{"compound": "Sn₃Mg₂O₈", "space_group": "C2/m", "method": "r2SCAN", "V/N [Å³ per atom]": 12.4}
{"compound": "Ga₄MoVHf", "space_group": "I4̄m2", "method": "PBEsol", "V/N [Å³ per atom]": 15.3}
{"compound": "Zr₃Ge₄", "space_group": "Cmcm", "system": "(100)-plane biaxial strain: +1%", "method": "PET-MAD-S 1.6 (machine-learned potential)", "V/N [Å³ per atom]": 19.0}
{"compound": "SnHf₄S₆Se₄", "space_group": "P3m1", "system": "pressurized to 0.5 GPa", "method": "MACE-MPA-0+D3(BJ) (machine-learned potential)", "V/N [Å³ per atom]": 22.3}
{"compound": "SnCu₂Sb", "space_group": "P6̄m2", "method": "AM05", "V/N [Å³ per atom]": 18.6}
{"compound": "Mg2YBiO6", "space_group": "R3", "method": "HSE06", "V/N [Å³ per atom]": 12.1}
{"compound": "MgAu₃", "space_group": "I4/mmm", "system": "+1% uniaxial strain parallel to [001]", "method": "OFR2", "V/N [Å³ per atom]": 17.0, "lab value": "unstrained MgAu3 (Cmcm): volume = 16.92 Å³/atom (diffraction)"}
{"compound": "BiAu₅", "space_group": "P2/m", "method": "HSE12", "remark": "doubtful: it relaxed to a cell whose proportions differ from the given one's by over 8%", "V/N [Å³ per atom]": 19.4}
{"compound": "CrCaF₆", "space_group": "R3̄", "method": "PET-OMat-S (machine-learned potential)", "V/N [Å³ per atom]": 16.4, "lab value": "volume = 14.54 Å³/atom (diffraction)"}
{"compound": "chalcopyrite silver indium ditelluride", "system": "(100)-plane biaxial strain: +1%", "method": "HSE06", "V/N [Å³ per atom]": 34.4, "lab value": "unstrained AgInTe2 (I-42d): volume = 33.02 Å³/atom (diffraction)"}
{"compound": "Al₃B₃N₄As₂", "space_group": "P3m1", "method": "rev-vdW-DF2", "V/N [Å³ per atom]": 11.3}
{"compound": "C₄H₁₀N₁₂O₈", "space_group": "C2/c", "system": "pressurized to 1.5 GPa", "method": "r2SCAN+D3(BJ)", "V/N [Å³ per atom]": 9.1, "lab value": "C4H10N12O8 (C2/c) at ambient pressure: volume = 10.27 Å³/atom (296 K, diffraction)"}
{"compound": "InYCO", "space_group": "R3̄m", "method": "SevenNet-0 (machine-learned potential)", "V/N [Å³ per atom]": 16.0}
{"compound": "Hg₂MgS₂Se", "space_group": "Cmc2₁", "method": "HSE06", "V/N [Å³ per atom]": 26.0}
{"compound": "C₆H₁₄Cl₄CoAs₂", "space_group": "P2₁/c", "method": "HSE06+D3", "V/N [Å³ per atom]": 12.1}
{"compound": "Al₃GaInP₅", "space_group": "R3m", "method": "SCAN", "V/N [Å³ per atom]": 21.4}